Simulation summary

Calculations on Cs8AuTl3In5Ga3 in R3c, No. 161 with r2SCAN+rVV10 yield a volume of 41 Å³/atom.
With r2SCAN+rVV10, we obtain for CuMgCrTe3 in P3m1, No. 156 a volume of 24 Å³/atom.
With DFT-r2SCAN, we obtain for TiCrIr2 in I4/mmm, No. 139 a volume of 14 Å³/atom.
Calculations on Bi2SiS5 in P-1, No. 2 with r2SCAN+rVV10 yield a volume of 27 Å³/atom.
With DFT-r2SCAN, we obtain for W2FePd in P-1, No. 2 a volume of 15 Å³/atom.
Calculations on YTiO3 in P-1, No. 2 with r2SCAN+U yield a volume of 13 Å³/atom. In the lab, YTiO3 (Pnma) shows a volume of 11.55 Å³/atom (293 K, diffraction).
Calculations on Mo3N4 in Pbcn, No. 60 with DFT-r2SCAN yield a volume of 11 Å³/atom.
With DFT-r2SCAN, we obtain for Pt2Al3Si in Pn-3m, No. 224 a volume of 17 Å³/atom.